Computed values

* V7Ni2Sb8 in Cm, #8: r2SCAN meta-GGA volume per atom 19.9 Å3/atom
* KLiAl2Se4 in I-4, #82: HSEsol volume per atom 25.7 Å3/atom
* Tl2HgHfSe4 in I-42m, #121: r²SCAN+rVV10 volume per atom 27.7 Å3/atom
* YScAl2O6 in Pmc21, #26: DFT (PBE) volume per atom 10.0 Å3/atom
* LiMgAg3Al in I4/mmm: r2SCAN meta-GGA volume per atom 16.4 Å3/atom
* BiBeCl5 in C2/c: r²SCAN+rVV10 volume per atom 25.4 Å3/atom
* NiFe2NbO6 in R3, #146: r2SCAN meta-GGA volume per atom 10.5 Å3/atom
* palladium difluoride in Im-3m, #229: r2SCAN meta-GGA volume per atom 16.8 Å3/atom; vs experimental value: PdF2 (P42/mnm): volume = 13.64 Å³/atom (diffraction)
* boric oxide in I-42d, #122: r2SCAN meta-GGA volume per atom 52.9 Å3/atom; vs experimental value: B2O3 (P3121): volume = 9.05 Å³/atom (diffraction)
* Mg2AsN3 in Cmc21, #36: r2SCAN meta-GGA volume per atom 12.0 Å3/atom
* Ni2Fe3F10 in C2/m, #12: r²SCAN+U volume per atom 12.1 Å3/atom
* Hf2SeS5 in Pm, #6: HSE06+D3 volume per atom 20.2 Å3/atom